Calculated properties

Compound, Symmetry, Case, measured, Method, Remark, Result
InAlPAs, Pmm2, "+1.5% strain along the [001] axis, no transverse cell relaxation", -, GW (G0W0@HSE06), -, computed band-gap energy 1.81 eV
Ga3AlN3As, P3m1, -, -, AM05, -, atomic volume 13.4 Å³/atom
KNaLiVSe4, I-4, -, -, HSE, -, conduction-band effective mass 1.35 mₑ
chalcopyrite ZnGeP2, I-42d, -, "smallest direct gap 2.34 eV (300 K, reflectance spectra)", DD-RSH-CAM, -, computed Eg^dir 1.950 eV
sodium yttrium oxide, P6_3/mmc, "ε_[11-20] = +2%, uniaxial", -, r²SCAN, -, E(ε) − E(0) 3.526 meV/atom; stress along the uniaxial loading direction (positive for tension) 3.988 GPa
MgScYAl, F-43m, -, -, PET-OMAD-S (machine-learned potential), -, polycrystalline shear modulus in the Voigt-Reuss-Hill approximation 33.89 GPa; Hill Young's modulus EH 84.46 GPa; elastic constant C11 74.01 GPa; elastic constant C12 46.14 GPa; elastic constant C44 60.52 GPa; Hill-averaged Poisson ratio 0.246
BaSrOsH6, F-43m, -, -, GGA-PBEsol, -, atomic volume 13.0 Å³/atom
CGe13, I-4m2, -, -, r²SCAN, -, crystallographic density Dx 5.372 g/cm3; mean distance to the closest neighbouring atom 2.380 Å; unit-cell parameter a 3.905 Å; unit-cell parameter c 38.77 Å; mean C-site bond distance (CN = 4) 2.208 Å
LaCo2SnSi, I4mm, -, -, mBEEF, doubtful: it includes the strain energy of another functional's geometry, ΔEf -0.49 eV atom⁻¹
PtTeBr2, P2_1/m, -, -, evGW@r2SCAN, -, computed Eg^dir 2.539 eV
Ti6Nb4CoPd, I4/mmm, +1% biaxial strain in the (110) plane, -, r²SCAN, -, atomic volume 16.4 Å³/atom
ordered Cs0.2Na0.8H, C2/m, -, -, r²SCAN, -, hole conductivity effective mass (directional harmonic mean) 1.448 mₑ; largest normal-mode wavenumber at the simulation cell's Brillouin-zone center 994.2 cm^-1
SnHf2SiO8, C2/m, -, -, LAK, doubtful: it includes the strain energy of another functional's geometry, ΔEf -3.09 eV atom⁻¹
Sr2AuAl, R3m, -, -, r²SCAN, -, crystallographic density Dx 4.598 g/cm3; mean distance to the closest neighbouring atom 2.977 Å; unit-cell parameter a 4.513 Å; unit-cell parameter c 24.52 Å; mean Au-site bond distance (CN = 3) 2.606 Å
AuNO2F6, P2/m, at 1.5 gigapascals, -, rVV10, -, computed band-gap energy 1.68 eV
Al4GaP4As, Imm2, -, -, PET-OMat-S (machine-learned potential), -, wavenumber of the lowest-lying optical phonon at the Brillouin zone centre (negative if imaginary) 77.40 cm^-1
BaHf2As2, I4/mmm, -, -, DFT-LDA, -, ΔEf -0.92 eV atom⁻¹
ScAlB4, P6/mmm, "SL with (m, n) = (1, 1)", -, GGA-PBEsol, -, resistivity ρ at 300 K 7.3 μΩ-cm
TiNb2Co6Ga3, Immm, -, -, r2SCAN+rVV10, doubtful: it includes the strain energy of another functional's geometry, ΔH_mix relative to TiCo2Ga (Fm-3m) and NbCo2Ga (Fm-3m) 3.924 meV/atom
FePdCu2, P4mm, -, -, MGGAC, -, magnetic moment per atom 0.84 μB/atom
cadmium metaborate, Cccm, "ε_[100] = +0.8%, uniaxial", -, PET-OMat-S (machine-learned potential), -, E(ε) − E(0) 0.828 meV/atom; stress along the uniaxial loading direction (positive for tension) 3.362 GPa
Pb2Sn2SeTe3, R3m, +0.5% biaxial strain in the (0001) plane, -, GGA-PBEsol, -, E(ε) − E(0) 0.319 meV/atom; average of the two in-plane principal stresses (tension taken as positive) 0.328 GPa
As3PS6, Pm, -, -, r2SCAN+D3(BJ), -, atomic volume 21.9 Å³/atom
NiAu, P4/nmm, at 8 gigapascals, -, WC, -, computed band-gap energy 0.00 eV
CaSrSTe, R3m, -, -, optB88-vdW, -, wavenumber of the lowest-lying optical phonon at the Brillouin zone centre (negative if imaginary) 108.2 cm^-1
NbZn6Sn, P4/mmm, keeping the NbPd6Sn lattice, -, HSE, -, computed band-gap energy 0.00 eV
Pd3HfSe5, R3, -, -, GGA-PBEsol, -, wavenumber of the lowest-lying optical phonon at the Brillouin zone centre (negative if imaginary) 62.86 cm^-1
strontium dioxide, Cmcm, "ε_[001] = +2.25%, uniaxial", "unstrained SrO2 (I4/mmm): highest zone-centre phonon 865 cm⁻¹ (powder, Raman)", GGA-PBEsol, without LO-TO splitting, highest optical phonon frequency at Γ 903 cm^-1
Ti2RuCu, Fm-3m, -, -, HSE, without LO-TO splitting, highest optical phonon frequency at Γ 259 cm^-1
Ti2HgI2Br2, C2/m, -, -, BEEF-vdW, doubtful: it relaxed to a cell whose proportions differ from the given one's by over 8%, atomic volume 34.7 Å³/atom
FrRb2Ag3Bi2, R-3m, -, -, r²SCAN, without LO-TO splitting, highest optical phonon frequency at Γ 171 cm^-1
2H-tungsten(IV) sulfide, P6_3/mmc, "ε_[1-100] = -3%, uniaxial", unstrained WS2 (P63/mmc): volume 17.68 Å³/atom (diffraction), PET-OMAD-S+D3(BJ) (machine-learned potential), -, atomic volume 16.2 Å³/atom